{"compound": "Gd3RhZn2", "space_group": "P4/mmm", "method": "HSE06", "remark": "without LO-TO splitting", "maximum zone-center phonon frequency (no LO-TO splitting) [cm^-1]": 136}
{"compound": "H3BOF4", "space_group": "P-1", "method": "rVV10", "remark": "without LO-TO splitting", "maximum zone-center phonon frequency (no LO-TO splitting) [cm^-1]": 3129}
{"compound": "HgI", "space_group": "I4/mmm", "experimental value": "highest zone-centre phonon 194 cm⁻¹ (Raman and infrared spectroscopy)", "method": "HSE06+D3(BJ)", "remark": "without LO-TO splitting", "maximum zone-center phonon frequency (no LO-TO splitting) [cm^-1]": 217}
{"compound": "Sc2HfInC", "space_group": "P4/mmm", "system": "+1.5% strain applied along the [110] axis", "method": "MACE-MPA-0 (machine-learned potential)", "remark": "without LO-TO splitting", "maximum zone-center phonon frequency (no LO-TO splitting) [cm^-1]": 369}
{"compound": "Nb4CuIn", "space_group": "I422", "method": "PBEsol", "remark": "without LO-TO splitting", "maximum zone-center phonon frequency (no LO-TO splitting) [cm^-1]": 285}
{"compound": "3R-MoSe2", "space_group": "R3m", "system": "-3% strain applied along the [11-20] axis", "experimental value": "MoSe2 (bilayer, P63/mmc): highest zone-centre phonon 354 cm⁻¹ (few layers, 2 layers, 4 K, near-resonant Raman)", "method": "CHGNet 0.3.0+D3(BJ) (machine-learned potential)", "remark": "without LO-TO splitting", "maximum zone-center phonon frequency (no LO-TO splitting) [cm^-1]": 290}
{"compound": "NaLi3Sr2S4", "space_group": "Cm", "method": "PBEsol", "remark": "without LO-TO splitting", "maximum zone-center phonon frequency (no LO-TO splitting) [cm^-1]": 382}
{"compound": "Ba2GeO4", "space_group": "I4/mmm", "method": "r2SCAN", "remark": "without LO-TO splitting", "maximum zone-center phonon frequency (no LO-TO splitting) [cm^-1]": 535}
{"compound": "Sb3S2", "space_group": "R-3m", "method": "PET-OMAD-S (machine-learned potential)", "remark": "without LO-TO splitting", "maximum zone-center phonon frequency (no LO-TO splitting) [cm^-1]": 213}
{"compound": "HfZrPd2", "space_group": "Pmmm", "method": "PET-OMAD-S (machine-learned potential)", "remark": "doubtful; without LO-TO splitting", "maximum zone-center phonon frequency (no LO-TO splitting) [cm^-1]": 169}
{"compound": "CrB-type YGe", "method": "r2SCAN", "remark": "without LO-TO splitting", "maximum zone-center phonon frequency (no LO-TO splitting) [cm^-1]": 207}
{"compound": "La2CuGe", "space_group": "Fm-3m", "method": "HISS+SOC", "remark": "without LO-TO splitting", "maximum zone-center phonon frequency (no LO-TO splitting) [cm^-1]": 135}
{"compound": "La3P2Te", "space_group": "Immm", "method": "WC", "remark": "without LO-TO splitting", "maximum zone-center phonon frequency (no LO-TO splitting) [cm^-1]": 254}
{"compound": "MoCu4", "space_group": "R-3m", "method": "MACE-MPA-0 (machine-learned potential)", "remark": "without LO-TO splitting", "maximum zone-center phonon frequency (no LO-TO splitting) [cm^-1]": 229}
{"compound": "RbAuS", "space_group": "Cmcm", "method": "PBEsol", "remark": "without LO-TO splitting", "maximum zone-center phonon frequency (no LO-TO splitting) [cm^-1]": 331}
{"compound": "NaCuInGaTe4", "space_group": "I-4", "system": "lattice parameters set to AgCuInGaTe4 values", "method": "PBEsol", "remark": "without LO-TO splitting", "maximum zone-center phonon frequency (no LO-TO splitting) [cm^-1]": 223}
{"compound": "Mo3WO12", "space_group": "P1", "method": "PBEsol", "remark": "without LO-TO splitting", "maximum zone-center phonon frequency (no LO-TO splitting) [cm^-1]": 1029}
{"compound": "Rb2HOBr", "space_group": "P2_1/m", "system": "-0.5% strain applied along the [001] axis", "method": "r2SCAN", "remark": "without LO-TO splitting", "maximum zone-center phonon frequency (no LO-TO splitting) [cm^-1]": 3767}
{"compound": "Mo2SSe2Te", "space_group": "Pm", "system": "-2% isotropic strain within the (001) plane", "method": "SevenNet-l3i5+D3(BJ) (machine-learned potential)", "remark": "without LO-TO splitting", "maximum zone-center phonon frequency (no LO-TO splitting) [cm^-1]": 383}
{"compound": "Li2ZnBr4", "space_group": "P-42m", "method": "PBEsol", "remark": "without LO-TO splitting", "maximum zone-center phonon frequency (no LO-TO splitting) [cm^-1]": 332}
{"compound": "HfZrAs2S2", "space_group": "Imm2", "method": "r2SCAN", "remark": "without LO-TO splitting", "maximum zone-center phonon frequency (no LO-TO splitting) [cm^-1]": 324}
{"compound": "3R-NbSe2", "system": "-1% isotropic strain within the (0001) plane", "method": "BEEF-vdW", "remark": "without LO-TO splitting", "maximum zone-center phonon frequency (no LO-TO splitting) [cm^-1]": 280}
{"compound": "Ta3Cr2", "space_group": "R-3m", "method": "r2SCAN", "remark": "without LO-TO splitting", "maximum zone-center phonon frequency (no LO-TO splitting) [cm^-1]": 265}
{"compound": "Zr3W2AlC2", "space_group": "P3m1", "method": "PBEsol", "remark": "without LO-TO splitting", "maximum zone-center phonon frequency (no LO-TO splitting) [cm^-1]": 618}
{"compound": "Al5N2PSbAs", "space_group": "Cm", "method": "PET-MAD-S 1.6 (machine-learned potential)", "remark": "doubtful: the cells may differ in a second way, such as a distortion that only some of them made, so their differences needn't come from the stated change; without LO-TO splitting", "maximum zone-center phonon frequency (no LO-TO splitting) [cm^-1]": 663}
{"compound": "Li3InAl2S6", "space_group": "I-4", "system": "on the lattice of Li3InAl2Se6", "method": "PBEsol", "remark": "without LO-TO splitting", "maximum zone-center phonon frequency (no LO-TO splitting) [cm^-1]": 432}
{"compound": "TaIr", "space_group": "Cmmm", "method": "PBEsol", "remark": "without LO-TO splitting", "maximum zone-center phonon frequency (no LO-TO splitting) [cm^-1]": 187}
{"compound": "Cs2Ca2AsSb", "space_group": "P4mm", "method": "PET-OMAD-S (machine-learned potential)", "remark": "without LO-TO splitting", "maximum zone-center phonon frequency (no LO-TO splitting) [cm^-1]": 205}
{"compound": "L10 AuCu", "space_group": "P4/mmm", "method": "HSE12", "remark": "without LO-TO splitting", "maximum zone-center phonon frequency (no LO-TO splitting) [cm^-1]": 184}
{"compound": "In7N3As3Sb", "space_group": "Imm2", "system": "-1.6% uniaxial strain along [001]", "method": "PET-OMAD-S (machine-learned potential)", "remark": "without LO-TO splitting", "maximum zone-center phonon frequency (no LO-TO splitting) [cm^-1]": 486}
{"compound": "wurtzite MgTe", "system": "applied [11-20]–[0001] shear of +1.5%", "method": "r2SCAN", "remark": "without LO-TO splitting", "maximum zone-center phonon frequency (no LO-TO splitting) [cm^-1]": 266}
{"compound": "BaAs2B2O7", "space_group": "R32", "method": "PBEsol", "remark": "without LO-TO splitting", "maximum zone-center phonon frequency (no LO-TO splitting) [cm^-1]": 1180}